Computed values

formula & space group & system & expt. & functional & computed smallest valence-to-conduction band gap at the same k-point [eV] \\
\hline
Föppl-structure LiO & - & biaxially strained by +3% in the (11-20) plane, cell otherwise fixed & unstrained LiO (P63/mmc): optical gap = 3.0 eV (powder, 295 K, UV/Vis diffuse reflectance) & GW (G₀W₀@PBE) & 5.125 \\
cubic K3Bi & Fm-3m & at 1.5 GPa & - & GW (G₀W₀@PBEsol) & 1.048 \\